crystal, symmetry, lab value, theory, stiffness matrix element C44 [GPa], Poisson's ratio (Hill), vL (polycrystal) [km s⁻¹], aggregate shear-wave velocity VS [km s⁻¹], θD from elastic constants [K]
WC-type NbN, P-6m2, "NbN (hexagonal epsilon-NbN, P63/mmc): Poisson's ratio 0.272 (ceramic, 300 K, ultrasonic interferometry), longitudinal speed of sound 8.77 km/s (ceramic, 300 K, ultrasonic interferometry), transverse speed of sound 4.91 km/s (ceramic, 300 K, ultrasonic interferometry), Debye temperature 738 K (ceramic, 300 K, from elastic constants, ultrasonic interferometry)", PET-OMAD-S (machine-learned potential), 182.3, 0.239, 8.096, 4.740, 710.8